Compound & Space group & System & experiment & Theory & Remark & Result \\
\hline
AgCdGaTe₃ & No. 1 & Cm chemical order, 71% hetero-pairs & - & PBEsol0 & - & calculated E_gap 1.3 eV \\
LiH₄PCO₃ & No. 14 & uniaxially strained by -1.2% along [010] & - & r²SCAN+D3(BJ) & doubtful & hole effective mass (harmonic mean over directions) 4.364 m_0 \\
Fe3PO7 & R3m & on the lattice of Ni3PO7 & - & DFT (r2SCAN) & - & total magnetic moment per atom 1.4 μB/atom \\
Y₂Ni₈SiGe & No. 71 & - & - & DFT (r2SCAN) & - & DOS within ~0.4 eV of E_F 0.621 states/eV per atom \\
Li₁₀SnP₂S₁₂ & No. 105 & - & - & HSE12s & - & calculated smallest direct gap 3.275 eV; hole effective mass (harmonic mean over directions) 2.758 m_0 \\
C₇H₅Br₂NO₂ & No. 2 & - & - & r²SCAN+rVV10 & doubtful & electron effective mass 5.28 m_0 \\
C₁₆H₂₈N₂O₂Zn & No. 5 & - & volume = 8.84 Å³/atom (110 K, diffraction) & BEEF-vdW & doubtful: the cell isn't fully relaxed & V/N 9 Å^3/atom \\
BaSrHgGe & F-43m & on the lattice of BaSrHgSn & - & PET-OMAD-S (machine-learned potential) & - & G_VRH 15.35 GPa; VRH-averaged elastic modulus E 37.54 GPa; single-crystal elastic constant C11 50.52 GPa; single-crystal elastic constant C12 8.58 GPa; single-crystal elastic constant C44 12.43 GPa; Poisson's ratio (Hill) 0.223 \\